Computed values

SCAN predicts that Hf₄Ge₃Sn (space group R3m) has a DOS within ~0.2 eV of E_F of 0.401 states/eV per atom.

DFT (PBEsol) gives PdPtNi₂ (space group C2/m) a net magnetic moment μ of 0.51 μ_B/atom.

Experimentally, unstrained PbTiO3 (P4mm) has a density of 7.9 g/cm³ (single crystal). DFT (PBE) gives PbTiO₃ (lead titanate) (space group Amm2) ((100) biaxial strain, ε = -1%) a unit cell dimension a of 3.937 Å, a lattice constant b of 5.642 Å, a cell length c of 5.807 Å, a ρ of 7.803 g/cm³, a mean nearest-neighbor separation of 1.987 Å and a minimum first-shell coordination distance d_min of Pb of 2.435 Å.

In experiments on Au (phase not stated), the Poisson's ratio is 0.42 (form not known). PET-OMat-S (machine-learned potential) predicts that Au (gold) (space group I4/mmm) (remark: doubtful: it relaxed to a cell whose proportions differ from the given one's by over 8%) has an elastic stiffness constant C44 of 36.48 GPa and a polycrystalline Poisson's ratio ν (Hill average) of 0.454.

DFT (PBEsol) gives NaH₂N (space group I4̄) an electron band mass of 0.47 m_0.

PET-OMat-S (machine-learned potential) predicts that Ca6SnGeO2 (space group P4/mmm) (P4/mmm order with 33% unlike pairs) has a V/N of 22.0 Å³ per atom.

EAM (force field) predicts that CoCuAl5 (space group Cm) (-0.5% biaxial strain in the (010) plane) has a strain energy of 0.377 meV/atom and an average in-plane stress (tensile positive) of -0.796 GPa.

DFT (PBEsol) gives a two-dimensional crystal of TiZrTe₄ (in-plane strain: -1.2%, biaxial) (remark: without LO-TO splitting) a top zone-centre optical mode of 250 cm-1.

Experimentally, Si0.5Ge0.5 (alloy, amorphous) has an optical gap of 1.43 eV (film, hydrogenated a-Si,Ge:H, about 50 at.% Ge, magnetron sputtered, Tauc plot). HSE06 hybrid DFT predicts that SiGe (space group R3m) has a calculated band gap of 1.06 eV.

rev-vdW-DF2 predicts that WSbI (space group P6̄m2) has a heat of formation of 0.45 eV per atom.

In the lab, unstrained Te (P3221) shows a band gap of 0.33 eV. mBJ gives t-tellurium ((0001) biaxial strain, ε = +1.5%) a calculated E_g (direct) of 0.287 eV.

DFT (PBE) gives La₂KRbS₄ (space group C2/m) a heat of formation of -1.92 eV per atom.

DFT (PBE) predicts that Si5C3 (space group P-43m) (+3% biaxial strain in the (001) plane, other dimensions held) has a frequency of the lowest Γ-point optical mode (negative values denote imaginary frequencies) of 245.9 cm-1.

DFT-LDA predicts that PtFe₂Mn (space group Pmm2) (+3% strain along the [010] axis, no transverse cell relaxation) has a DOS within ~0.2 eV of E_F of 0.877 states/eV per atom, a DOS spin polarization near E_F of -20.99 % and a maximum local spin moment of 3.332 μ_B.

DFT (PBE) predicts that AlGa₃O₆ (space group R3) (+3% equibiaxial strain in (0001), other strain components zero) has a mean nearest-neighbor separation of 1.972 Å, a minimum first-shell coordination distance d_min of Ga of 1.985 Å and a maximum first-shell Ga–neighbour separation r_max of 2.168 Å.

r2SCAN meta-GGA predicts that GaAu₂Gd₂P (space group P6̄m2) has a D(E_F) of 0.543 states/eV per atom and a maximum local spin moment of 7.116 μ_B.

PET-MAD-S 1.6+D3(BJ) (machine-learned potential) predicts that GaIn₃PAs₃ (space group Pm) ((100) biaxial strain, ε = -2.4%) has a strain energy of 7.833 meV/atom and an average in-plane stress (tensile positive) of -2.082 GPa.

PET-OMat-S (machine-learned potential) predicts that C14 Laves phase Cr₂Ti has a heat of formation of -0.09 eV per atom.

rev-vdW-DF2 gives SnZnO₂ (space group P4mm) (pressure: 1.5 GPa) an electron band mass of 0.50 m_0.

HSE06 hybrid DFT predicts that a two-dimensional crystal of MoS₂ (molybdenum disulfide) has an ionisation energy of 6.31 eV.

vdW-DF-C09 predicts that Sn₃SiO₈ (space group P2/m) (pressure: 10 GPa) has a harmonic average of the effective mass of holes over crystal directions of 1.572 m_0.

GFN1-xTB (tight binding) gives Sn₄Ge₉Si₃ (space group Cm) ((100) biaxial strain, ε = -3%) a V/N of 24.5 Å³ per atom.

As measured, unstrained Ti (phase not stated) has a density of 4.51 g/cm³ (one of several solid forms). As measured, unstrained Ti (ω, P6/mmm) has a = 4.625, c = 2.813 Å. DFT-LDA gives Ti (titanium) (space group P6/mmm) ((112̄0) biaxial strain, ε = +0.8%) a unit cell dimension a of 4.471 Å, a cell length c of 2.793 Å, a ρ of 4.969 g/cm³, a mean nearest-neighbor separation of 2.637 Å, a minimum first-shell coordination distance d_min of Ti of 2.560 Å and a maximum first-shell Ti–neighbour separation r_max of 2.940 Å.

PET-MAD-S 1.6 (machine-learned potential) predicts that Na₆PBi (space group P6̄m2) has a frequency of the lowest Γ-point optical mode (negative values denote imaginary frequencies) of 53.53 cm-1.

PET-OMat-S+D3(BJ) (machine-learned potential) predicts that ScAsSe2Te (space group R3m) (on the lattice of ScSbSe2Te) (remark: without LO-TO splitting) has a top zone-centre optical mode of 246 cm-1.

GW (G0W0@LDA) gives PtSnS₄ (space group P3m1) (ε_[112̄0] = -2.4%, uniaxial) a calculated band gap of 1.21 eV.

DFT (PBEsol) predicts that SnIn₂Ag₂ (space group Cm) (+2% equibiaxial strain in (100), other strain components zero) has a DOS within ~0.2 eV of E_F of 0.388 states/eV per atom, a strain energy of 7.493 meV/atom and an average in-plane stress (tensile positive) of 2.597 GPa.

DFT-LDA predicts that Mo₂SeTe₃ (space group P6̄m2) has a calculated E_g (direct) of 0.533 eV.

DFT (PBEsol) predicts that Co3NiSi4 (space group R3) (+3% biaxial strain in the (0001) plane) has a DOS within ~0.2 eV of E_F of 0.409 states/eV per atom.

DFT (PBEsol) predicts that GaInTe₃ (space group P6₃/mmc) has a V/N of 31.4 Å³ per atom.

SevenNet-l3i5 (machine-learned potential) gives NiAs-type MoN (space group P63/mmc) (+1.5% biaxial strain in the (10-10) plane) a strain energy of 8.389 meV/atom and an average in-plane stress (tensile positive) of 8.748 GPa.

r2SCAN+rVV10 gives Pb₄P₂S₅Te₂ (space group R3̄m) (remark: doubtful: the gap is so narrow that the bands may be inverted) a harmonic average of the effective mass of holes over crystal directions of 0.304 m_0.